PET-OMat-S (machine-learned potential) gives rhombohedral YGa₄N₅ (space group R3̄m) a formation energy of -0.30 eV/atom.
RPBE predicts that Co8GeSi3 (space group Pm) (remark: doubtful: it includes the strain energy of another functional's geometry) has a formation energy of -0.30 eV/atom.
PET-MAD-S 1.6+D3(BJ) (machine-learned potential) predicts that rhombohedral BiScSe₂Te (space group R3m) has a c44 of 23.61 GPa and a ν (Hill average) of 0.224.
DFT-PBEsol predicts that Zn3HgSe4 (space group R3m) has a formation energy of -0.53 eV/atom.
DFT-r2SCAN gives cubic PbSiGe₂ (space group F4̄3m) (remark: doubtful: it includes the strain energy of another functional's geometry) a formation energy of 0.25 eV/atom.
DFT-PBEsol predicts that NiAs-type SnCu (space group P6₃/mmc) has an atomic volume of 18.3 A^3/atom. Measurements on SnCu (P63/mmc) find a volume of 19.33 Å³/atom (diffraction).
DFT-PBE predicts that trigonal Ga₂AlN₃ (space group P3m1) (P3m1 ordering, 33% unlike pairs) (remark: doubtful: it includes the strain energy of another functional's geometry) has a ΔE relative to the P3m1 ordered structure (17% unlike pairs) of 0.940 meV/atom.
DFT-PBE predicts that Ru (space group Fm-3m) has a c44 of 250.3 GPa, a ν (Hill average) of 0.245, a longitudinal sound velocity vl (polycrystalline) of 6.807 km s⁻¹, a transverse sound velocity vt of the polycrystalline aggregate of 3.958 km s⁻¹ and a Debye temperature from elastic constants of 544.9 K. In the lab, Ru (P63/mmc) shows a Debye temperature of 600 K (0 K). In the lab, Ru (hcp, P63/mmc) shows a Poisson's ratio of 0.25, a longitudinal speed of sound of 6530 m/s (293 K) and a transverse speed of sound of 3740 m/s.